First-principles data

According to CHGNet 0.3.0 (machine-learned potential), TiHfO<sub>4</sub> (space group P4/mmm) has an atomic volume of 10 Å^3/atom.
At the LDA level, ReWS<sub>4</sub> (space group P2<sub>1</sub>/m) shows an atomic volume of 17 Å^3/atom.
Experiment gives LiIn (Fd-3m) a volume of 19.53 Å³/atom (diffraction). At the PBE level, LiIn (space group Pm-3m) shows an atomic volume of 20 Å^3/atom.
As measured, SiC (R3m) has a volume of 10.36 Å³/atom (diffraction). According to rVV10, SiC (space group P3m1) has an atomic volume of 12 Å^3/atom.
At the PET-OMat-S (machine-learned potential) level, WNb<sub>2</sub>Ti<sub>3</sub>N<sub>6</sub> (space group Cmmm) shows an atomic volume of 10 Å^3/atom.
According to PET-MAD-S 1.6 (machine-learned potential), Nb<sub>5</sub>TiN<sub>6</sub> (space group P-6m2) has an atomic volume of 11 Å^3/atom.
At the rev-vdW-DF2 level, Sn<sub>4</sub>S<sub>3</sub>Se<sub>5</sub> (space group P3m1) shows an atomic volume of 25 Å^3/atom.
At the PBEsol level, HgNdMgNa (space group F-43m) (remark: not the ground state) shows an atomic volume of 26 Å^3/atom.
According to PET-OMat-S (machine-learned potential), HfSiCSn (space group P3m1) has an atomic volume of 19 Å^3/atom.
According to r²SCAN+SOC, Zn<sub>6</sub>SeS<sub>2</sub>Te<sub>3</sub> (space group P31m) has an atomic volume of 25 Å^3/atom.
According to MACE-MPA-0+D3(BJ) (machine-learned potential), K<sub>2</sub>ClBr (space group R-3m) (-1% biaxial strain in the (0001) plane) has an atomic volume of 33 Å^3/atom.
According to MACE-MPA-0 (machine-learned potential), Ru<sub>3</sub>Pd<sub>3</sub>GeSi<sub>2</sub> (space group P-6) has an atomic volume of 14 Å^3/atom.